According to DFT (PBEsol), Hg5CdS6 (Pm, monoclinic) (under biaxial strain of -2.25% in the (001) plane, other dimensions fixed) has a computed band gap E_g of 0.00 eV.
According to HSEsol, TaLa2KO6 (P4mm, tetragonal) has a computed band gap E_g of 3.35 eV.
According to DFT (PBE), CeAsO (P4/nmm) has a computed band gap E_g of 0.00 eV.
At the GW (G0W0@PBEsol) level, KLiSnN2 (P-4m2) (+0.5% biaxial strain in the (100) plane) shows a computed band gap E_g of 1.25 eV.
At the PBE0@PBE level, SbSBr (Pnma, orthorhombic) (under biaxial strain of +2.4% in the (100) plane, other dimensions fixed) shows a computed band gap E_g of 2.92 eV. Experiment gives unstrained SbSBr (SbSI type, Pnma) a band gap of 2.22 eV.
According to HSE06 hybrid DFT, ordered In0.5Al0.5O (P6_3/mmc, hexagonal) has a computed band gap E_g of 0.00 eV.
According to HSE06@PBE, Bi2Cs3Br9 (P-3m1, trigonal) has a computed band gap E_g of 3.11 eV. Measurements on Bi2Cs3Br9 (P-3m1) find an optical gap of 2.58 eV (layered vacancy-ordered triple perovskite, powder, 300 K, diffuse reflectance).
At the GW (G0W0@LDA) level, ZrSiO4 (F-43m, cubic) (at p = 1.5 GPa) shows a computed band gap E_g of 7.29 eV. Measurements on ZrSiO4 (phase not stated) at ambient pressure find a band gap of 6.5 eV.
According to DFT (PBE), a sheet of InGaSe2 has a computed band gap E_g of 1.55 eV.
According to HSE06 hybrid DFT, a nanosheet of Ge2Bi2S5 has a computed band gap E_g of 1.18 eV.
According to DFT (PBE), KMoS2 (P-1) (-2% uniaxial strain along [100]) has a computed band gap E_g of 0.87 eV.
At the PBE0 level, Cs2TiF6 (P-3m1) (-1.5% biaxial strain in the (0001) plane) shows a computed band gap E_g of 7.93 eV.
At the HSE06@PBE level, LiTl2Bi3Se6 (C2/m) (-0.75% biaxial strain in the (010) plane) shows a computed band gap E_g of 0.76 eV.
At the HSE06 hybrid DFT level, SnTiBa2O6 (Pmm2, orthorhombic) shows a computed band gap E_g of 3.12 eV.
At the HSE06@PBE level, Zn3HgCd2S6 (P3m1, trigonal) shows a computed band gap E_g of 1.71 eV.
According to DFT (PBE), ZnSiS3 (R3c, rhombohedral) (uniaxially strained by -1% along [0001]) has a computed band gap E_g of 0.44 eV.
At the HSE06@PBE level, Sr2ZrSnO6 (I4/m) (+1.6% uniaxial strain along [001], other dimensions held) shows a computed band gap E_g of 5.87 eV.
According to DFT (PBEsol), zinc-blende SiC (biaxially strained by +2% in the (001) plane) has a computed band gap E_g of 0.91 eV. As measured, unstrained SiC (cubic, F-43m) has a band gap of 2.39 eV (300 K).
According to HSE06@PBE, ordered Ge0.25Si0.75O2 (P321, trigonal) (under biaxial strain of +2% in the (0001) plane, other dimensions fixed) has a computed band gap E_g of 6.36 eV.
At the DFT (PBEsol) level, ordered Sn0.2Si0.8C (I-4, tetragonal) shows a computed band gap E_g of 1.53 eV.
According to HSE06@PBE, Zr2BiLiO6 (R3, rhombohedral) has a computed band gap E_g of 4.32 eV.
According to DFT (PBEsol), matlockite (PbFCl) (P4/nmm, tetragonal) has a computed band gap E_g of 3.35 eV. In the lab, PbFCl (P4/nmm) shows an optical gap of 4.59 eV (single crystal, transmission edge).
At the rev-vdW-DF2 level, BiSbTe3 (R3m, rhombohedral) (+6.75% shear deformation between [11-20] and [1-100]) shows a computed band gap E_g of 0.00 eV.
At the r2SCAN meta-GGA level, ordered Cs3OBr0.5I0.5 (P4/mmm, tetragonal) shows a computed band gap E_g of 0.67 eV.
According to DFT (PBE), ZnMnTe2 (R-3m, rhombohedral) (uniaxially strained by +0.8% along [0001]) has a computed band gap E_g of 0.00 eV. As measured, unstrained ZnMnTe2 (alloy, F-43m) has an optical gap of 2.0 eV (UV-vis-NIR absorption edge).
According to AM05, AlAg (R-3m, rhombohedral) has a computed band gap E_g of 0.00 eV.
At the PBE+D3(BJ) level, cinnabar-type HgO (uniaxially strained by +0.75% along [1-100]) (remark: doubtful) shows a computed band gap E_g of 1.19 eV. As measured, unstrained HgO (montroydite, Pnma) has a band gap of 1.9 eV.
According to rSCAN, PdHgPb4 (I422) (+1% uniaxial strain along [001]) has a computed band gap E_g of 0.00 eV.
According to HSE06 hybrid DFT, Al3NAs2 (I-4m2, tetragonal) has a computed band gap E_g of 0.88 eV.
According to AM05, cubic ZrSrO3 has a computed band gap E_g of 3.26 eV.
According to DFT (PBEsol), β-MnO2 (+4.5% shear deformation between [100] and [001]) has a computed band gap E_g of 0.00 eV. Experimentally, unstrained MnO2 (P42/mnm) has a band gap of 0.26 eV (powder).
At the HSE06@PBE level, ordered WS1.75Se0.25 (P3m1, trigonal) (biaxially strained by +0.5% in the (0001) plane) shows a computed band gap E_g of 1.20 eV.